Q: What does PET-MAD-S 1.6 (machine-learned potential) give for BaSr2Pb3Se6 (No. 12)?
A: The θ_D from the mean sound velocity is 219.2 K.

Q: What does PBEsol give for Pd5Ag3 (Cmmm)?
A: The average volume per atom is 15.3 Å^3/atom.

Q: What does LDA give for MgTlO6I (No. 149) (remark: doubtful)?
A: The direction-averaged optical dielectric constant is 5.332 and the direction-averaged n(0) is 2.309.

Task: estimate the r2SCAN result for Ba2CdTeO6 (R-3) (+3.6% biaxial strain in the (0001) plane, other dimensions held) (remark: without LO-TO splitting).
Answer: highest Γ-point phonon frequency 657 cm⁻¹
In experiments on unstrained Ba2CdTeO6 (Fm-3m), the highest zone-centre phonon is 745 cm⁻¹ (powder, Raman).

Task: estimate the r2SCAN result for VNi (P2/m).
Answer: average volume per atom 11.6 Å^3/atom

Task: estimate the r2SCAN0 result for antiperovskite Ca3SnO (No. 221).
Answer: average volume per atom 22.3 Å^3/atom
When it is measured, the volume is 22.59 Å³/atom (diffraction).

Q: What does PET-OMAD-S (machine-learned potential) give for PdIn2 (Fm-3m)?
A: The lowest q = 0 optical phonon frequency ν_opt (minus sign if imaginary) is 127.4 cm⁻¹.

Task: estimate the HISS+SOC result for LaCuZnGe2 (No. 119).
Answer: calculated band gap E_g 0.00 eV